DFT results

ZnInNO (space group Pmc21, orthorhombic) was studied in SevenNet-l3i5 (machine-learned potential), where its volume equals 14.3 Å³/atom. Within B1WC, InAuI2 (space group C2/m, monoclinic) (remark: without LO-TO splitting) is found to have a highest zone-center phonon of 199 cm-1. Y6AgAu3In2 (space group I4mm, tetragonal) was studied in DFT-r2SCAN, where its density equals 8.310 g/cm³, its mean distance to the nearest neighbour equals 3.105 Å, its lattice constant a equals 5.121 Å, its lattice constant c equals 22.28 Å, its mean distance from Ag to its 8 nearest neighbours equals 3.125 Å and its mean distance from Au to its 8 nearest neighbours equals 3.114 Å. In experiments on unstrained Sb2O3 (Fd-3m), the volume is 17.10 Å³/atom (diffraction). Sb2O3 (antimony(III) oxide) (space group P21/c, monoclinic) ((010) biaxial strain, ε = -1.2%) was studied in r2SCAN+D3(BJ) (remark: doubtful: it relaxed to a cell whose proportions differ from the given one's by over 8%), where its volume equals 17.4 Å³/atom. Within PET-OMat-S (machine-learned potential), Pd3InSnSe2 (space group R-3m) is found to have a bulk modulus of 69 GPa. As2Te5 (space group Fdd2, orthorhombic) was studied in DFT (LDA) (remark: without LO-TO splitting), where its highest zone-center phonon equals 213 cm-1. SrPb5Se6 (space group C2/m, monoclinic) was studied in PET-OMat-S (machine-learned potential), where its shear modulus (Hill average) equals 23.87 GPa, its Young's modulus (Hill average) equals 61.16 GPa, its Poisson's ratio (Hill average) equals 0.281, its longitudinal speed of sound in a polycrystal equals 3.276 km/s, its transverse speed of sound in a polycrystal equals 1.808 km/s and its elastic Debye temperature equals 192.4 K. Ti4IrZn (space group P4/mmm, tetragonal) was studied in DFT-r2SCAN (remark: without LO-TO splitting), where its highest zone-center phonon equals 338 cm-1.